Calculated properties

With DFT (PBEsol), we obtain for K3ScF6 (I4/m) a formation energy of -3.3 eV per atom.

Calculations on Pd3Al (I4/mmm) with DFT (LDA) (remark: doubtful: it includes the strain energy of another functional's geometry) yield a formation energy of -0.6 eV per atom.

Calculations on ordered Ta0.4Nb0.6 (I4/mmm) with DFT (r2SCAN) yield a formation energy of 0.0 eV per atom.

With SevenNet-0 (machine-learned potential), we obtain for InBN2 (C2/m) (remark: doubtful: it includes the strain energy of another functional's geometry) a formation energy of -0.1 eV per atom.

Calculations on MnB2 (manganese diboride) (R-3m) with DFT (PBEsol) yield a formation energy of -0.4 eV per atom. Measurements on MnB2 (P6/mmm) find a formation enthalpy of -94.14 kJ/mol (298 K).

With PET-OMat-S (machine-learned potential), we obtain for Hf2ZrN2 (R3m) a formation energy of -1.5 eV per atom.

Calculations on Hf6SiGe5 (C2) with DFT (PBEsol) yield a formation energy of -0.7 eV per atom.

Calculations on LuCu5 (F-43m) with hybrid DFT (HSE06) yield a formation energy of -0.2 eV per atom. In the lab, LuCu5 (F-43m) shows a formation enthalpy of -112.8 kJ/mol (powder, direct synthesis calorimetry).

With SevenNet-l3i5 (machine-learned potential), we obtain for CdSnO3 (R-3) (R-3 order with 62% unlike pairs) a formation energy of -1.3 eV per atom.

With PET-OMat-S (machine-learned potential), we obtain for NbW2Ge2Si4 (Fmm2) a formation energy of -0.2 eV per atom.

With DFT (PBEsol), we obtain for TaCu2Al (P63/mmc) a formation energy of 0.0 eV per atom.

With SevenNet-l3i5 (machine-learned potential), we obtain for BaLa2O4 (Cmcm) a formation energy of -3.2 eV per atom.

Calculations on Fe7Pt (Pmmm) with DFT (r2SCAN) yield a formation energy of -0.1 eV per atom.

Calculations on C2H6Cd (P2_1/c) with r2SCAN+rVV10 yield a formation energy of 0.0 eV per atom.

With DFT (r2SCAN), we obtain for Mn2Co4AlSn (R-3m) a formation energy of -0.3 eV per atom.

With MACE-MPA-0 (machine-learned potential), we obtain for V2MoAl (P4_2/mmc) a formation energy of -0.2 eV per atom.

Calculations on TaAu3 (Fm-3m) with RPA@r2SCAN yield a formation energy of 0.0 eV per atom.

Calculations on Zr2PdSi2 (P4/mbm) with DFT (r2SCAN) yield a formation energy of -1.0 eV per atom.

With PET-MAD-S 1.6 (machine-learned potential), we obtain for CaLaAgSSe2 (Cmcm) a formation energy of -1.8 eV per atom.

With DFT (LDA), we obtain for ordered PbS0.4Se0.2Te0.4 (I4mm) a formation energy of -0.5 eV per atom.

With MACE-MPA-0 (machine-learned potential), we obtain for TiFePtNi (P4mm) a formation energy of -0.4 eV per atom.

Calculations on SnReS4 (C2/m) with DFT (r2SCAN) (remark: doubtful: it includes the strain energy of another functional's geometry) yield a formation energy of -0.4 eV per atom.

With DFT (LDA), we obtain for Y2Si2S7 (C2/m) (remark: doubtful: it includes the strain energy of another functional's geometry) a formation energy of -1.3 eV per atom.

With OFR2, we obtain for AlYAg2 (Fm-3m) a formation energy of -0.3 eV per atom.